[r²SCAN] Rb2AsBr5 [I4mm]: V/N = 37.0 A^3/atom
[HSE12] tetragonal YTaAs [I4/mmm, No. 139] (remark: doubtful): DOS near E_F (about ±0.4 eV) = 0.405 states/eV per atom
[r²SCAN] Tl2CdZnF6 [P4/mmm], at 8 GPa: unit cell dimension a = 4.177 Å, unit-cell parameter c = 8.219 Å, density = 8.112 g/cc, average nearest-neighbor distance = 2.190 Å, shortest F–X distance (X in the first shell) = 1.906 Å, maximum first-shell bond length around fluorine = 2.089 Å
[HSE] spinel ZnGa2O4 [Fd-3m], +3% uniaxial strain along [110], other dimensions held (remark: without LO-TO splitting): ω_max(Γ) = 689 1/cm [lab value: unstrained ZnGa2O4 (Fd-3m): highest zone-centre phonon = 706 cm⁻¹ (powder, Raman)]
[r2SCAN+rVV10] Lu2WO6 [I-42m]: V/N = 13.4 A^3/atom [lab value: Lu2WO6 (P2/c): volume = 11.96 Å³/atom (300 K, diffraction)]
[GGA-PBEsol] trigonal Ga6PAs5 [P3m1, No. 156] (remark: without LO-TO splitting): ω_max(Γ) = 358 1/cm
[HSE] rhombohedral VPbO2 [R-3m, No. 166]: net magnetization = 0.49 Bohr magnetons per atom
[GGA-PBEsol] monoclinic Na2YScSe2S2 [P2/m, No. 10]: longitudinal wave velocity of the polycrystalline aggregate = 4.846 km s⁻¹, transverse sound velocity v_t of the polycrystalline aggregate = 2.859 km s⁻¹, Θ_D (elastic) = 334.9 K